First-principles data

compound	space group	case	method	remark	result	experimental value
PdPtSi	#216	-	MACE-MPA-0 (machine-learned potential)	-	aggregate compressional wave velocity VP 4.442 km/s; S-wave velocity of the polycrystalline material 2.045 km/s; elastic-constant Debye temperature TD 274.4 K	-
Ti3HfCN3	#221	-	HSE03	-	computed energy gap 0.00 eV	-
ordered CaCuSi0.5Ge0.5	#187	-	HSE	doubtful: it relaxed to a cell whose proportions differ from the given one's by over 8%; without LO-TO splitting	maximum zone-center phonon frequency (no LO-TO splitting) 301 cm^-1	-
SrNiGaGe2	I4mm	on the lattice of SrNiSnGe2	BLYP	-	N(E) within ~0.2 eV of EF 0.417 states/eV per atom	-
MgPd2As	Fm-3m	on the lattice of MgPd2Sb	GGA-PBEsol	-	computed energy gap 0.00 eV	-
ordered KMgSb0.5P0.5	#99	1 + 1 superlattice	GGA-PBEsol	-	average electron effective mass 0.20 m_e	-
Na2TeI6	#162	on the lattice of Ag2TeI6	rVV10	without LO-TO splitting	maximum zone-center phonon frequency (no LO-TO splitting) 181 cm^-1	-
Al3AuSc2	#25	-	GGA-PBEsol	-	frequency of the lowest Γ-point optical mode (negative values denote imaginary frequencies) 89.47 cm^-1	-
FeCaSrBaO5	#44	at 2 GPa	MVS	-	computed energy gap 0.00 eV	-
Hf2W3	R-3m	-	r²SCAN	-	mean atomic volume 17.6 Å³/atom	-
InScAl3N5	R3m	-	PET-MAD-S 1.6 (machine-learned potential)	-	Voigt–Reuss–Hill shear modulus 74.58 GPa; VRH-averaged elastic modulus E 195.4 GPa; second-order elastic constant C11 308.1 GPa; second-order elastic constant C12 108.8 GPa; second-order elastic constant C13 82.69 GPa; second-order elastic constant C33 383.7 GPa	-
YScCTe	P-6m2	-	PET-OMAD-S (machine-learned potential)	-	E_f -0.93 eV per atom	-
RuAsSe	#14	-	r²SCAN	-	E_f -0.49 eV per atom	-
ordered In0.8Al0.2As0.8Sb0.2	#160	+1.5% shear strain between [1-100] and [11-20]	HSE	-	computed energy gap 0.47 eV	-
CdZn2Al3La6	#65	-	r2SCAN+D4+SOC	-	mean atomic volume 27.5 Å³/atom	-
SrCO3 (strontium carbonate)	#160	+1.5% uniaxial strain along [0001]	SevenNet-0 (machine-learned potential)	-	mean atomic volume 13.6 Å³/atom	unstrained SrCO3 (Pnma): volume 12.84 Å³/atom (diffraction)